First-principles data

| crystal | space group | functional | remark | ΔE$_f$ [eV atom⁻¹] | lab value |
|---|---|---|---|---|---|
| Cu$_{10}$HfCa | P6/mmm | PET-OMat-S (machine-learned potential) | - | -0.06 | - |
| HfSeTe | P3m1 | PET-OMat-S (machine-learned potential) | doubtful: it includes the strain energy of another functional's geometry | -1.06 | - |
| SnPd$_2$Eu$_2$ | P4/mbm | PBE+U | - | -0.66 | - |
| H6K2PbSn | P4/mmm, No. 123 | DFT (r2SCAN) | - | 0.08 | - |
| TiSnBa$_2$O$_6$ | P4/mmm | DFT (PBEsol) | - | -2.76 | - |
| GeBi2S2Te2 | I-4m2 | r2SCAN+rVV10 | - | -0.09 | - |
| Cu2SnS3 | Cc | SevenNet-l3i5 (machine-learned potential) | - | -0.34 | formation enthalpy = -263.8 kJ/mol (powder, measured enthalpy of 2CuS + SnS reaction) |
| Ca2SiCO6 | R32 | r2SCAN+D3(BJ) | doubtful: it includes the strain energy of another functional's geometry | -2.72 | - |
| CrTa$_2$C$_3$ | Immm | DFT (PBEsol) | - | -0.40 | - |
| CuCo | P6$_3$/mmc | DFT (PBEsol) | - | 0.15 | - |
| ordered Ga$_{0.5}$Al$_{1.5}$O$_3$ | R3 | DFT (PBEsol) | - | -2.85 | - |
| CrSSe | P2/m | DFT (LDA) | doubtful: it includes the strain energy of another functional's geometry | -0.54 | - |
| LaScAl2O6 | R32 | MACE-MPA-0 (machine-learned potential) | - | -3.35 | - |
| AlIn$_2$Sb$_3$ | C222 | DFT (LDA) | - | -0.11 | - |
| InCu | R$\bar{3}$m | DFT (LDA) | doubtful: it includes the strain energy of another functional's geometry | 0.17 | - |
| ordered In$_{0.5}$Ga$_{0.25}$Al$_{0.25}$As | P3m1 | DFT (PBEsol) | - | -0.24 | - |